Calculations on NbMoIr$_2$Co$_4$ intermetallic [Pm] (1 + 1 superlattice) with DFT-LDA yield a DOS within ~0.4 eV of E$_F$ of 0.896 states/eV per atom. Calculations on zirconium titanium oxide (ZrTiO$_4$) [Pmma] (2 + 2 superlattice) with WC yield a calculated band gap of 2.06 eV. Experiment gives ZrTiO4 (alloy, Pbcn) a band gap of 3.65 eV (diffuse reflectance at room temperature). With TPSS, we obtain for Al2 Br2 S1 Se1 [Pm] an onset energy of strong light absorption (abs. coeff. 10/μm) of 4.564 eV, a reflectance (589 nm) of 14.03 %, a RI at 589 nm of 2.198, an optical constant k at λ = 589 nm of 0.000, a RI at 193 nm of 2.011 and an optical constant k at λ = 193 nm of 1.389. Calculations on Al1 Ga1 Ni1 Pt1 Zr8 [P422] (1 + 1 superlattice) with HSE03 yield a DOS within ~0.4 eV of E$_F$ of 1.033 states/eV per atom. Calculations on Y3GaC [Pm-3m] with PET-MAD-S 1.6 (machine-learned potential) yield a V/N of 22.8 Å3/atom. With HSE06+BSE, we obtain for Cd1 N2 Si1 [I-42d] a refractive index at 589 nm including excitonic effects of 2.405. With HSE06 hybrid DFT, we obtain for Al2 As2 Ga1 In1 Sb2 [P222] (2 + 2 superlattice) (remark: doubtful: it includes the strain energy of another functional's geometry) a formation energy per atom of 0.00 eV atom⁻¹. Calculations on TiTaBi [P4/nmm] with MS-PBEl (remark: doubtful: it includes the strain energy of another functional's geometry) yield a formation energy per atom of 0.05 eV atom⁻¹.